Computed values

1. Cs6OBr4 (space group R-3c), lattice parameters set to Cs6OCl4 values: HSE06@PBE calculated band gap 3.3 eV
2. tungsten molybdenum selenide (WMoSe4) (space group P-6m2), +4.5% (0001) biaxial strain, out-of-plane dimension fixed: HSE06 hybrid DFT calculated band gap 0.9 eV [experimental value: Mo0.5W0.5Se2 (monolayer, P63/mmc): optical gap 1.65 eV (monolayer, 12 K, photoluminescence)]
3. SbTe4 (space group P4/mcc), -0.75% biaxial strain in the (001) plane: revPBE calculated band gap 0.0 eV
4. silver selenide (Ag2Se) (space group Cmce): rev-vdW-DF2 calculated band gap 0.0 eV [experimental value: Ag2Se (P212121): band gap 0.2 eV (polycrystal)]
5. kesterite SnZnCu2Se4, -4.5% [001] uniaxial strain, lateral dimensions fixed: DFT (PBE) calculated band gap 0.0 eV [experimental value: unstrained SnZnCu2Se4 (kesterite, I-4): band gap 1.0 eV (approximate value)]
6. Al3BN4 (space group P-43m): DFT (PBEsol) calculated band gap 3.2 eV
7. LaCu3Pt2 (space group P6/mmm), +1.6% uniaxial strain along [1-100], other dimensions held: r2SCAN meta-GGA calculated band gap 0.0 eV
8. Y2Sc3N5 (space group C2/m): GLLB-SC calculated band gap 1.4 eV
9. gallium aluminum nitride (GaAlN2) (space group P3m1), 33% unlike-species pairs, P3m1 ordering: DFT (PBEsol) calculated band gap 2.7 eV
10. In2Ga3AlN6 (space group Cm), +2.4% biaxial strain in the (100) plane, other dimensions held: HSE06@PBE calculated band gap 1.8 eV
11. tantalum tungsten titanium carbide (Ta4WTiC6) (space group C2/m), +2.4% (100) biaxial strain, out-of-plane dimension fixed: revTPSS calculated band gap 0.0 eV
12. zirconium molybdenum oxide (ZrMoO5) (space group Pm), under biaxial strain of +2% in the (010) plane: GW (G0W0@PBE) calculated band gap 2.3 eV
13. delafossite CuLaO2, +1.5% (0001) biaxial strain, out-of-plane dimension fixed: DFT (PBE) calculated band gap 2.4 eV
14. Al3PAs2 (space group P3m1), under biaxial strain of -1.2% in the (0001) plane: PBE+D3(BJ) calculated band gap 1.2 eV
15. SiGe (space group P3m1), uniaxial [1-100] strain of -1.5%: PBEsol0 calculated band gap 1.5 eV [experimental value: Si0.5Ge0.5 (alloy, amorphous): optical gap 1.45 eV (film, hydrogenated a-Si,Ge:H, about 50 at.% Ge, glow discharge, Tauc plot)]
16. tungsten sulfide (WS2) (space group P63/mmc), +1% (0001) biaxial strain, out-of-plane dimension fixed: GW (G0W0@LDA) calculated band gap 1.4 eV [experimental value: unstrained WS2 (2H, P63/mmc): band gap 1.4 eV (bulk, indirect)]
17. MoSeTe (space group P63mc), +1.5% (0001) biaxial strain, out-of-plane dimension fixed: DFT (PBE) calculated band gap 0.6 eV
18. TiMoAl4 (space group Amm2), +2% biaxial strain in the (010) plane, other dimensions held: optB88-vdW calculated band gap 0.0 eV
19. indium phosphide (InP): GW (G0W0@PBE) calculated band gap 1.0 eV [experimental value: band gap 1.35 eV (sphalerite, at Γ)]
20. InSb3Te6 (space group R3m): r2SCAN meta-GGA calculated band gap 0.0 eV
21. tungsten molybdenum selenide (WMo3Se8) (space group P-6m2), shear strain of +4.5% between the [0001] and [11-20] directions: vdW-DF-cx calculated band gap 0.7 eV
22. La4O4SSe (space group P2/m): DFT (PBEsol) calculated band gap 2.6 eV
23. potassium molybdenum silver carbide (KMo2AgC2) (space group P-6m2): RPBE calculated band gap 0.0 eV
24. Y-Pb-Sn compound Y6PbSn (space group P4/mmm): r2SCAN meta-GGA calculated band gap 0.0 eV